DFT results

Task: estimate the r2SCAN result for cubic SrRuO3 (at a pressure of 5 GPa).
Answer: V/N 11.9 A^3/atom
When SrRuO3 (Pnma) at ambient pressure is measured, the volume is 12.08 Å³/atom (diffraction).

Task: estimate the Buckingham (force field) result for rutile TiO2 (P42/mnm, no. 136) (+2.4% equibiaxial strain in (100)).
Answer: V/N 10.3 A^3/atom
In the lab, unstrained TiO2 (P42/mnm) shows a volume of 10.40 Å³/atom (diffraction).

Q: What does PBE give for ordered In0.5Ga0.5As0.5P0.5 (Pmc21, no. 26)?
A: The V/N is 25.0 A^3/atom.

Q: What does PBEsol give for In4Al2N3As3 (Pmm2, no. 25) (-2% equibiaxial strain in (001))?
A: The V/N is 18.9 A^3/atom.

Task: estimate the PBE result for CuCo2O4 (Fd-3m, no. 227).
Answer: V/N 9.6 A^3/atom

Task: estimate the LDA result for GeSi2 (I-4m2) (+0.5% biaxial strain in the (001) plane).
Answer: V/N 20.8 A^3/atom

Q: What does PET-OMat-S (machine-learned potential) give for V6PtPd (P4/mmm, no. 123)?
A: The V/N is 13.9 A^3/atom.

Q: What does SevenNet-0 (machine-learned potential) give for La4O4SSe (P2/m) (+1.2% biaxial strain in the (001) plane)?
A: The V/N is 20.7 A^3/atom.

Q: What does LDA give for BiSbSeTe2 (Cm)?
A: The V/N is 30.1 A^3/atom.

Q: What does MACE-MPA-0 (machine-learned potential) give for Zn2InAl3O8 (Cm) (-4.5% biaxial strain in the (100) plane)?
A: The V/N is 10.2 A^3/atom.

Q: What does vdW-DF-cx give for MgBeSe2 (R-3m, no. 166) (remark: doubtful: the cell isn't fully relaxed)?
A: The V/N is 17.8 A^3/atom.

Q: What does SevenNet-l3i5 (machine-learned potential) give for ScVSiGe (Pmc21, no. 26)?
A: The V/N is 16.4 A^3/atom.

Task: estimate the RPBE result for CaHCl (P63/mmc, no. 194).
Answer: V/N 18.5 A^3/atom
Experiment gives CaHCl (P4/nmm) a volume of 16.96 Å³/atom (diffraction).

Task: estimate the MACE-MPA-0 (machine-learned potential) result for YIn2GaSb4 (Pmm2).
Answer: V/N 27.5 A^3/atom

Q: What does r2SCAN give for HgIn (R-3m, no. 166) (remark: doubtful: the k-mesh, or the interpolation on it, may be too coarse)?
A: The V/N is 25.7 A^3/atom.
Measurements on it find a volume of 24.25 Å³/atom (diffraction).

Task: estimate the SevenNet-0 (machine-learned potential) result for Co5Ge2Si3 (P4/mmm).
Answer: V/N 11.5 A^3/atom